Simulation summary

| Compound | Space group | System | Functional | Mean atomic volume [Å³/atom] | measured |
|---|---|---|---|---|---|
| Ru2IrNi | P2/m | at 5 GPa | DFT-LDA | 12.5 | - |
| YIr$_{5}$ | P6/mmm, hexagonal | - | MACE-MPA-0 (machine-learned potential) | 17.6 | - |
| WMoAl10 | P312 | - | GGA-PBE | 15.5 | - |
| Rb$_{4}$Mn$_{3}$CuF$_{12}$ | Amm2, orthorhombic | - | PBE+U | 15.6 | - |
| VNbSiN | R3m, rhombohedral | - | PET-OMat-S (machine-learned potential) | 12.8 | - |
| indium antimonide | - | - | PET-OMat-S (machine-learned potential) | 36.5 | volume = 34.12 Å³/atom (diffraction) |
| SnGeSi2O8 | Pmmm | +1.6% uniaxial strain along [010] | rigid-ion Morse (force field) | 9.6 | - |
| L12 Fe3Ga | Pm-3m | +0.75% biaxial strain in the (001) plane | GGA-PBEsol | 11.9 | unstrained Fe3Ga (Pm-3m): volume = 12.67 Å³/atom (diffraction) |
| RuCo$_{2}$NiSi$_{8}$ | P2/m, monoclinic | - | GFN1-xTB (tight binding) | 14.6 | - |
| Si6Ge3CSn2 | Cm | -1.5% biaxial strain in the (001) plane | GFN1-xTB (tight binding) | 21.7 | - |
| TaNbRu$_{2}$ | P4/mmm, tetragonal | (001) plane strained biaxially by -1.2% | GGA-PBE | 15.9 | - |
| MoSSe | P-6m2 | +2% uniaxial strain along [11-20] | rev-vdW-DF2 | 19.3 | - |
| ZrSn3O6 | P4/mmm | - | SevenNet-0 (machine-learned potential) | 14.3 | - |
| Na$_{2}$CeTe$_{2}$F | Cmmm, orthorhombic | - | SevenNet-0 (machine-learned potential) | 31.9 | - |
| europium telluride | Fm$\bar{3}$m, cubic | - | GGA-PBEsol | 32.3 | volume = 35.68 Å³/atom (diffraction) |
| InGaAlN3 | Cc | - | GGA-PBE | 12.6 | - |
| Si$_{3}$Ge$_{3}$N$_{8}$ | Pm, monoclinic | - | PET-OMat-S (machine-learned potential) | 11.6 | - |
| TiMoRh$_{3}$Co$_{3}$ | P4mm, tetragonal | (001) plane strained biaxially by +0.8% | GGA-PBEsol | 12.6 | - |
| Hf$_{5}$NbCN$_{5}$ | P3m1, trigonal | pressurized to 8 GPa | GGA-PBE | 11.4 | - |
| cubic cesium antimonide | Fm$\bar{3}$m, cubic | - | GGA-PBEsol | 46.2 | - |
| hexagonal diamond silicon | P6$_{3}$/mmc, hexagonal | (0001) plane strained biaxially by -2.25% | SCC-DFTB (tight binding) | 19.7 | unstrained Si (Fd-3m): volume = 20.02 Å³/atom (diffraction) |
| ScCrH$_{2}$ | Pmmm, orthorhombic | uniaxial strain ∥ [001]: -1% | GGA-PBEsol | 10.0 | - |
| Ge$_{3}$Si | R3m, rhombohedral | (0001) plane strained biaxially by -2.25% | DFT-LDA | 20.8 | - |
| Au$_{2}$P$_{3}$ | C2/m, monoclinic | - | DFT-LDA | 18.1 | volume = 18.77 Å³/atom (diffraction) |
| high tridymite (silica) | - | (10$\bar{1}$0) plane strained biaxially by +1.6% | BKS (force field) | 17.2 | unstrained SiO2 (P63/mmc): volume = 15.23 Å³/atom (diffraction) |
| Pb3LaTa3O12 | R3m | - | SevenNet-0 (machine-learned potential) | 13.6 | - |
| MgGeN2 | P3m1 | +0.8% uniaxial strain along [0001] | PW91 | 12.7 | - |
| Rb4CuPBr3 | P-6m2 | at 1 GPa | MACE-MPA-0 (machine-learned potential) | 39.7 | - |
| Pt$_{3}$NiGe$_{2}$Si$_{2}$ | Pm, monoclinic | - | PET-OMat-S (machine-learned potential) | 15.3 | - |
| zinc-blende magnesium oxide | - | - | rigid-ion Morse (force field) | 12.1 | MgO (Fm-3m): volume = 9.35 Å³/atom (300 K, diffraction) |
| AuInSn3 | Cc | - | GGA-PBE | 26.2 | - |
| SnGe$_{4}$C | P3m1, trigonal | - | GGA-PBE | 22.6 | - |